Simulation summary

r2SCAN meta-GGA run on TiVC2 [P6_3/mmc] finished: largest atomic moment = 0.45 μB, magnetisation = 0.19 T, size of the spin polarisation at Fermi level = 37 %, lead of parallel spins over the best other order = 5 meV per magnetic atom
r2SCAN meta-GGA run on Rb8Na3InAl4F24 [Pm-3m] finished: net moment = 0.00 μB/atom
r2SCAN+rVV10 run on Na3Al3Sb4 [I-43d] finished: net moment = 0.00 μB/atom
r2SCAN+rVV10 run on germanium monosulfide [Pm] finished: volume = 20.9 Å³/atom; vs measured: GeS (Pnma): volume 20.48 Å³/atom (diffraction)
r2SCAN meta-GGA run on Sc5GeS4 [I4/m] finished: energy of formation = -1.91 eV/atom
r2SCAN meta-GGA run on Sc12Zr3N16 [Im-3m] finished: net moment = 0.00 μB/atom
r2SCAN meta-GGA run on ScHfN2 [P4/mmm] finished: density = 9.14 g/cm³, energy above competing phases = -5 meV/atom, cohesive energy = 7.10 eV/atom, states at Fermi level = 0.21 per eV per atom
HSE06 hybrid DFT run on CoGaS3 [R3m] finished: calculated least direct gap = 2.22 eV
vdW-DF-cx run on TaN2H2 [R-3m] finished: net moment = 0.00 μB/atom
r2SCAN meta-GGA run on DyTm2Ru2GaGe2 [Cmcm] (remark: 4f moments left out) finished: net moment = 0.00 μB/atom
r2SCAN+rVV10 run on LaC [I4/mmm] finished: volume = 20.2 Å³/atom
r2SCAN meta-GGA run on (210)-oriented CaMgAl2Si2N6 surface [Pc] finished: surface energy = 2.14 J/m2
r2SCANh run on Cu16ZnGa6ZrB8S32 [C2] finished: energy of formation = -0.63 eV/atom
r2SCAN meta-GGA run on MgZn2Te2Se [P3m1] finished: density = 4.85 g/cm³, energy above competing phases = 19 meV/atom, cohesive energy = 2.80 eV/atom
r2SCAN meta-GGA run on rubidium metatitanate [Cmcm] finished: electronic permittivity by r2SCAN = 3.22
HSE06 hybrid DFT run on Sc(SH)S [R3m] finished: calculated band gap = 2.92 eV
HSE06 hybrid DFT run on Zn2AlPN4 [Pc] finished: volume = 10.4 Å³/atom
the study of a defect (r2SCAN, against HSE06's band edges, with one trapped carrier's self-interaction removed) run on YAgBr2Cl2 [Cmmm], Ca on Y's site finished: defect's formation energy in mid-gap, under the growth that favours it = 0.19 eV
r2SCAN meta-GGA run on (102)-oriented ZnBeScAlO5 surface [Pc] finished: surface energy = 1.37 J/m2
r2SCAN meta-GGA run on Mn8CoNiPt6 [Fmm2] finished: energy of formation = -0.59 eV/atom
r2SCAN meta-GGA run on Hf2Ti19Al39 [Pmmm], H_{i} center finished: binding energy of one added H atom = 0.88 eV, volume that one added H atom takes up = 0.1 Å³, change of the cell's net moment with one H atom added = 0.38 μB
HSE06 hybrid DFT run on LiAgZnGeS4 [Pc] finished: net moment = 0.00 μB/atom
r2SCAN+rVV10 run on NbPt5Si [P4/mmm] finished: volume = 15.4 Å³/atom
r2SCAN+rVV10 run on (10-10)-oriented cadmium hydroxychloride surface [P6_3mc], against: Si finished: semilocal ionisation energy = 7.74 eV, semilocal electron affinity = 4.65 eV